First-principles data

TaVMoC2 (R3m) by LDA (remark: doubtful: it includes the strain energy of another functional's geometry) => heat of formation -0.43 eV/atom
GaInN2 (I-42d) by GGA-PBEsol => bulk modulus 159 GPa
V3NbN4 (Pm-3m) by GGA-PBE => volume per atom 9.3 A^3/atom
Ti2HfCN2 (P3m1) by PET-OMat-S (machine-learned potential) => bulk modulus 252 GPa
TaTiMo2 (P2/m), same cell size and shape as TaWMo2 by optB88-vdW => D(E) averaged from about 0.2 eV below to about 0.2 eV above E_F 1.221 states/eV per atom, mean carrier speed at the Fermi energy 3.665 10⁵ m/s
MoTiGe2Si2 (F222) by GGA-PBEsol => heat of formation -0.46 eV/atom
zircon-type HfSiO4 by LAK (remark: doubtful: it includes the strain energy of another functional's geometry) => heat of formation -3.54 eV/atom; vs measured: formation enthalpy = -2050 kJ/mol, or -3.542 eV/atom (powder, 298 K, drop solution calorimetry)
zinc blende BN, -3% isotropic strain within the (110) plane by HSE06@PBE => computed direct band gap 10.32 eV; vs measured: BN (hexagonal (layered), P63/mmc): smallest direct gap = 6.42 eV (film, 300 K, photocurrent excitation spectroscopy)
antiperovskite Sr3NSb (Pm-3m), +2.4% isotropic strain within the (111) plane by GGA-PBEsol => lattice parameter a 5.194 angstrom, mass per unit volume 4.727 g/cc, mean distance to the closest neighbouring atom 2.804 angstrom, shortest bond length from N to its first coordination sphere 2.597 angstrom, distance from N to its farthest first-shell neighbor 2.597 angstrom, out-of-plane strain ε_⊥ for the (111) orientation -1.083 %; vs measured: unstrained Sr3NSb (cubic antiperovskite, Pm-3m): a = 5.173 Å
RhNiTi2 (P4/mmm) by r²SCAN => D(E) averaged from about 0.2 eV below to about 0.2 eV above E_F 1.049 states/eV per atom, mean carrier speed at the Fermi energy 2.825 10⁵ m/s
SnSi3 (P3m1), -1.6% isotropic strain within the (0001) plane by GGA-PBEsol => volume per atom 22.7 A^3/atom
half-Heusler TiCoSb by GGA-PBEsol => static dielectric constant κ 30.5
Ca2N (R-3m), under 2 GPa by GGA-PBE => volume per atom 22.5 A^3/atom; vs measured: Ca2N (R-3m) at ambient pressure: volume = 24.02 Å³/atom (298 K, diffraction)
Hg2SeS (P-4m2) by GGA-PBE => ΔE_mix vs. F-43m HgS and F-43m HgSe 5.042 meV/atom
HfWRuC (P-6m2) by GGA-PBEsol (remark: without LO-TO splitting) => highest Γ-point phonon frequency 662 cm-1
LuZnSn (F-43m) by GGA-PBEsol (remark: without LO-TO splitting) => highest Γ-point phonon frequency 181 cm-1